DFT results

Task: estimate the r²SCAN+rVV10 result for tetragonal IrNiCa2N2 (space group I4/mmm, No. 139).
Answer: density 6.43 g/cm^3, formation energy with respect to competing phases 17 meV/atom, cohesive energy 5.20 eV atom⁻¹ and density of states at the Fermi level 0.44 per eV per atom

Q: What does r²SCAN+rVV10 give for PbMgO(TeO3) (space group Pnma)?
A: The density is 6.43 g/cm^3 and the cohesive energy is 4.41 eV atom⁻¹.

Task: estimate the r2SCAN result for orthorhombic Na2SiO3 (space group Cmc2_1, No. 36).
Answer: calculated minimum direct energy gap 4.93 eV

Task: estimate the HSE06 with spin-orbit coupling result for kawazulite (Bi2Te2Se).
Answer: Eg (HSE06+SOC) 0.27 eV and signed inversion gap at the HSE06 level (positive if normal, negative if inverted) -0.28 eV

Task: estimate the HSE06 result for rhombohedral ordered Sn0.5Ge0.5Te (space group R3m, No. 160).
Answer: calculated band-gap energy 0.6 eV

Q: What does r2SCAN give for B2 CoZr (space group Pm-3m, No. 221)?
A: The site magnetic moment (max.) is 1.50 μ_B, the μ0M is 0.35 T and the magnitude of the spin polarization at the Fermi level is 56 %.

Q: What does r2SCAN give for orthorhombic GaNb3N (space group Cmcm, No. 63)?
A: The current spin polarization (I_maj − I_min)/(I_maj + I_min) is 0.0 %, the lowest Drude plasma frequency in any crystal direction is 3.02 eV, the highest Drude plasma frequency along any direction is 4.85 eV, the bulk resistivity times mean free path, ρ0λ is 16.1 10⁻¹⁶ Ω m², the ρ × λ (best axis) is 10.5 10⁻¹⁶ Ω m² and the resistivity times electron mean free path along the axis where the product is largest is 22.4 10⁻¹⁶ Ω m².

Task: estimate the r²SCAN, averaged at 300 K result for orthorhombic SnLa2S5 (space group Pbam, No. 55).
Answer: average effective mass of holes 0.70 m_e

Q: What does PBEsol, at 300 K with vibrations give for Zr3As (space group Pnma)?
A: The finite-temperature volume V at 300 K (DFT-PBEsol, vibrations included) is 20.37 Å³ per atom.

Q: What does r2SCAN give for CaY3Si4C2 (space group P2/m)?
A: The total magnetic moment per atom is 0.0 μ_B/atom.

Task: estimate the PBEsol with the coupling to phonons result for Th4C3P (space group Pm-3m).
Answer: Sommerfeld coefficient 15.45 mJ/(mol K²)

Q: What does r²SCAN+rVV10 give for cubic InNaRb2F6 (space group Fm-3m, No. 225)?
A: The average volume per atom is 16 Å³ per atom.

Q: What does PBEsol give for orthorhombic ZnAuCuPd (space group Pmmm, No. 47)?
A: The total magnetic moment per atom is 0.0 μ_B/atom.

Q: What does HSE06 give for monoclinic TlSbS2 (space group Cm, No. 8)?
A: The calculated band-gap energy is 0.9 eV.
Measurements on TlSbS2 (P-1) find a band gap of 1.54 eV (300 K, indirect, electroabsorption).

Task: estimate the r²SCAN+D4 result for 2H-WSe2 (space group P6_3/mmc, No. 194).
Answer: effective mass of electrons 0.53 m_e

Task: estimate the HSE06 result for Na5LiB2P4 (space group P-1).
Answer: calculated minimum direct energy gap 2.64 eV

Q: What does r2SCAN give for NaSrBi (space group P63/mmc)?
A: The density is 5.26 g/cm^3, the formation energy with respect to competing phases is 72 meV/atom, the cohesive energy is 2.57 eV atom⁻¹ and the density of states at the Fermi level is 0.01 per eV per atom.

Q: What does r2SCAN give for SrPtH4 (space group P4/mmm)?
A: The calculated EP at the smallest direct gap is 2.58 eV and the calculated absorption onset offset E_onset − Eg is 0.26 eV.

Task: estimate the r²SCAN+D4 result for UO2Br2 (space group I4/mmm).
Answer: formation energy from the elements -2.3 eV atom⁻¹
Experimentally, UO2Br2 (phase not stated) has a formation enthalpy of -1137.4 kJ/mol (298.15 K, solution calorimetry).

Task: estimate the HSE06 result for tetragonal TiBaSi2O7 (space group P4bm, No. 100).
Answer: calculated band-gap energy 5.2 eV

Q: What does PBE give for cubic Sn2Ru (space group Fm-3m, No. 225)?
A: The formation energy from the elements is 0.0 eV atom⁻¹.

Q: What does PBEsol give for orthorhombic WHfB4 (space group Immm, No. 71)?
A: The total magnetic moment per atom is 0.0 μ_B/atom.

Task: estimate the r²SCAN+rVV10 with independent particles and G0W0's gap, at 1064 nm result for beta-TeI (space group C2/m).
Answer: birefringence at 1064 nm (if below the direct band gap) 0.595 and n at 1064 nm (for ħω < direct Eg) 3.61

Q: What does HSE06 give for orthorhombic ordered Li2ZnTe1.5Se0.5 (space group Fmm2, No. 42)?
A: The formation energy from the elements is -0.9 eV atom⁻¹.

Task: estimate the PBEsol result for Ba2Pt (space group R-3m).
Answer: ρ(300 K) 23 uOhm cm

Task: estimate the PBE result for tetragonal BeNiCaN (space group P4/nmm, No. 129).
Answer: total magnetic moment per atom 0.0 μ_B/atom

Task: estimate the r2SCAN result for tetragonal ZnMn2As2 (space group P4_2/nmc, No. 137).
Answer: site magnetic moment (max.) 3.94 μ_B, μ0M 0.00 T and E(lowest non-FM order) − E(FM) -425 meV per magnetic atom

Q: What does r²SCAN+rVV10 give for tetragonal ordered Cs0.5Li0.5Br0.5Cl0.5 (space group P4/nmm, No. 129)?
A: The density is 3.49 g/cm^3, the formation energy with respect to competing phases is 43 meV/atom and the cohesive energy is 3.35 eV atom⁻¹.

Task: estimate the r2SCAN result for tetragonal Al4InLi3Te8 (space group P-4, No. 81).
Answer: total magnetic moment per atom 0.0 μ_B/atom

Q: What does HSE06 with spin-orbit coupling give for monoclinic WBiLaO6 (space group Pc, No. 7)?
A: The HSE06 single-axis weight of the spin polarisation at the bottom of the conduction band is 100 %, the spin splitting at the bottom of the conduction band with the HSE06 hybrid functional is 154 meV, the HSE06 band-gap energy (SOC included) is 3.16 eV, the proportion of spin along one axis at the top of the valence band (HSE06 functional) is 100 %, the VBM spin splitting (HSE06) is 22 meV and the Rashba parameter at the conduction band minimum (HSE06) is 0.65 eV Å.

Q: What does DD-r²SCANH with spin-orbit coupling give for Sr2ZnTeO6 (space group C2/m)?
A: The calculated band-gap energy is 4.7 eV.
As measured, it has a band gap of 4.14 eV (powder, 298 K, diffuse reflectance).

Task: estimate the r²SCAN+rVV10 result for orthorhombic SnPbS3 (space group Pnma, No. 62).
Answer: electron density-of-states effective mass 1.60 m_e, effective electron mass mn* in the direction of lowest mass 0.35 m_e, maximum directional electron effective mass 5.39 m_e, CB to CB+1 separation ΔE at the CBM k-point 0.02 eV, hole density-of-states effective mass 1.40 m_e and mh* along the lightest direction 0.44 m_e